1. cesium samarium cadmium selenide (CsSmCdSe₃) [Cmcm]: SCAN volume per atom 32.5 Å³ per atom [measured: volume 31.66 Å³/atom (153 K, diffraction)]
2. antifluorite dilithium oxide: r2SCANh formation energy from the elements -1.99 eV per atom [measured: formation enthalpy -142.4 kcal/mol (fluorite type, 298 K)]